[r2SCAN] Co5 Ir3 [C2/c, no. 15]: ρ_calc = 14.76 g/cm³, energy relative to the most stable decomposition products = 34 meV per atom, cohesive energy = 5.59 eV per atom, Fermi-level density of states = 0.90 per eV per atom
[r2SCAN+DMFT at 600 K with a fixed double counting, paramagnetic] Co2 Ge1 Mn1 [Fm-3m, no. 225], double counting: fixed, kelvin: 600: energy gap from paramagnetic DMFT = 0.0 eV, max. long-lived local moment mz (DMFT, PM phase) = 3.35 Bohr magnetons, maximum DMFT instantaneous local moment √⟨m_z²⟩ = 3.55 Bohr magnetons [experimental value: Co2 Ge1 Mn1 (L21 Heusler, Fm-3m): band gap 0 eV (metallic, no gap)]
[derived from HSE06, and from the study of self-trapping (r2SCAN, with the carrier's self-interaction removed), with any spin-orbit correction] m-zirconia: computed band gap (including any spin-orbit correction) minus the self-trapped electron level depth = 4.53 eV
[the study of doping limits (r2SCAN, against HSE06's band edges)] MgGa2SiN4 [I-42m]: upper limit of the Fermi level under n-type doping, measured down from the CBM = 0.40 eV, E_pin(p-type) − E_VBM = 1.71 eV, lesser of the p-type doping limit above EV and the n-type doping limit below EC = 0.40 eV
[r2SCAN] Ge1 Os1 Zr1 [P-62m, no. 189], (11-21) surface plane (remark: on the OsGe side of (11−21), next to Ge, Os and Zr): r2SCAN dissociative adsorption energy of H2 (adjacent fragments) = -1.23 eV
[rev-vdW-DF2] titanium trisulfide (TiS3) [P2_1/m, no. 11]: exfoliation energy per unit area = 22.35 meV/Å²
[r2SCANh] Al8 Cu16 In7 S16 Se16 Y1 [P1, no. 1]: ρ_calc = 4.72 g/cm³, energy relative to the most stable decomposition products = 52 meV per atom
[r2SCAN+rVV10] Hg3 In2 Se6 [R3, no. 146], (10-11) surface plane: surface energy = 0.46 J/m²
[r2SCAN] Zr3Cu2Zn [Fd-3m], (210) surface: surface energy = 1.87 J/m²
[r2SCAN+rVV10] Cs2Hg2NiBr8 [C2/m]: mean atomic volume = 32.5 A^3/atom
[r2SCAN] Sc10OS13 [Pm], no spin: mean atomic volume = 18.6 A^3/atom
[r2SCAN] Al1 Fe13 La6 [I4/mcm, no. 140]: bulk modulus B = 61 GPa
[r2SCAN+rVV10] Al1 C1 N1 Si1 [Pmc2_1, no. 26]: mean atomic volume = 10.4 A^3/atom
[TASK] Ga2 Se1 Si1 [I-42d, no. 122]: computed band-gap energy = 1.92 eV
[G₀W₀@r2SCAN (with r2SCAN's spin-orbit coupling added)] Zn5TeS4 [R3m]: computed min. direct gap (G0W0, incl. SOC) = 1.28 eV, computed energy of the minimum direct gap above Eg in G₀W₀ with SO coupling = 0.00 eV
[r2SCAN] Bi1 In1 Ti6 [Pm-3, no. 200]: ΔHf = -0.19 eV per atom